{"formula": "CuMo₂O₇", "sg": "P2/c", "xc": "r2SCAN+U", "energy of formation [eV per atom]": -1.64}
{"formula": "Ga2Se5", "sg": "I4/m", "xc": "r2SCAN+rVV10", "shear modulus [GPa]": 27, "Young's modulus [GPa]": 62}
{"formula": "YGe₆₄", "sg": "P4̄3m", "xc": "r²SCAN", "energy of formation [eV per atom]": 0.03}
{"formula": "Fe₆Ga₂B", "sg": "P6̄2m", "xc": "r²SCAN", "volume [Å³ per atom]": 11.6}
{"formula": "Ca₇Sn₃O₂", "sg": "Cmmm", "xc": "HSE", "net moment [μB per atom]": 0.00}
{"formula": "Nb₅GaB₂", "sg": "I4/mcm", "xc": "r²SCAN", "volume [Å³ per atom]": 14.5}
{"formula": "TlSe-type thallium indium telluride", "xc": "DD-r2SCANH with spin-orbit coupling", "excess of the least direct gap over the band gap by DD-r2SCANH [eV]": 0.09}
{"formula": "ordered Sr₀.₇₅Ca₀.₂₅Ge₂", "sg": "R32", "xc": "r²SCAN", "energy of formation [eV per atom]": -0.49}
{"formula": "tetragonal chalcocite (dicopper sulfide)", "xc": "AMSET without the carriers' screening of phonons (r2SCAN's bands fitted to HSE06's, with spin-orbit coupling)", "Seebeck coefficient with 10¹⁹ electrons per cm³ at 900 K by AMSET [μV/K]": -259, "rate at which polar phonons scatter electrons in the pure crystal at 900 K [per ps]": 47.8, "share of polar phonons in the pure crystal's scattering of electrons at 900 K [%]": 90, "conductivity with 10¹⁹ electrons per cm³ at 900 K by AMSET [S/cm]": 165}
{"formula": "HgSnAs₂", "sg": "I4̄2d", "xc": "r2SCAN+rVV10", "free path beyond which half of the heat is carried at 300 K by the Boltzmann equation in r2SCAN [nm]": 10.4, "share of the heat-carrying phonons' scattering that is by four-phonon collisions in r2SCAN with dispersion forces at 300 K [%]": 39.2}
{"formula": "Ba₂CuScO₄", "sg": "P4/mmm", "xc": "r2SCAN0", "volume [Å³ per atom]": 16.8}
{"formula": "BaCu₂Sn₂(401̄)", "sg": "C2/m", "xc": "r2SCAN+rVV10", "surface energy [J/m²]": 0.69}
{"formula": "BiIrO₄(100)", "sg": "C2/c", "xc": "r²SCAN", "work function [eV]": 4.01}
{"formula": "stannite CuZn₂GaS₄", "xc": "HSE", "lattice thermal conductivity along a at 300 K by the Boltzmann equation in HSE06 [W/(m K)]": 14.40, "lattice thermal conductivity along b at 300 K by the Boltzmann equation in HSE06 [W/(m K)]": 14.40, "lattice thermal conductivity along c at 300 K by the Boltzmann equation in HSE06 [W/(m K)]": 15.52, "free path beyond which half of the heat is carried at 300 K by the Boltzmann equation in HSE06 [nm]": 293.3, "mean lattice thermal conductivity with one isotope of each element at 300 K by the Boltzmann equation in HSE06 [W/(m K)]": 14.98, "share of the heat-carrying phonons' scattering that is by four-phonon collisions at 300 K by the Boltzmann equation in HSE06 [%]": 14.5}
{"formula": "MgAuF₅", "sg": "P1̄", "xc": "r²SCAN", "net moment [μB per atom]": 0.00}
{"formula": "Zr₆Ge₂O(101)", "sg": "P4/mnc", "xc": "r²SCAN", "work function [eV]": 3.76}
{"formula": "Ca₂PtAg", "sg": "P2₁/m", "xc": "r²SCAN", "phonon-limited resistivity at 300 K along the best direction in r2SCAN [μΩ cm]": 8.10}
{"formula": "Hf₃MoZn₂", "sg": "Cmmm", "xc": "r²SCAN", "energy of formation [eV per atom]": -0.22}
{"formula": "Cu3O2", "sg": "R-3m", "xc": "r²SCAN", "largest atomic moment [μB]": 0.25, "magnetisation [T]": 0.18, "size of the spin polarisation at Fermi level [%]": 16, "lead of parallel spins over the best other order [meV per magnetic atom]": 13}
{"formula": "ilmenite-type manganese metastannate", "case": "temperature: 300", "xc": "Boltzmann equation in the hybrid HSE06", "mean width of the phonons, as a share of their frequency, at 300 K by the Boltzmann equation in HSE06 [%]": 2.10, "share of the lattice thermal conductivity that is tunnelling between modes at 300 K by the Boltzmann equation in HSE06 [%]": 4.00}
{"formula": "Li₂SrGeS₄", "sg": "I4̄2m", "xc": "HSE", "calculated least direct gap [eV]": 3.24, "calculated band gap with spin-orbit coupling [eV]": 3.24, "experimental value": "band gap = 3.75 eV (tetragonal), band gap = 3.75 eV (powder, optical absorption edge)"}
{"formula": "L21 Rh₂CuSn", "xc": "phonons alone in r2SCAN, at 300 K", "mean free path of electrons at 300 K in r2SCAN [nm]": 34.0}
{"formula": "Sr₅Cr₅O₁₄", "sg": "R3̄m", "xc": "r²SCAN", "bulk modulus [GPa]": 131}
{"formula": "Sc₂NiGa₈", "sg": "P4/mmm", "xc": "r2SCAN, at 300 K with vibrations", "volume at 300 K with vibrations by r2SCAN [Å³ per atom]": 16.53}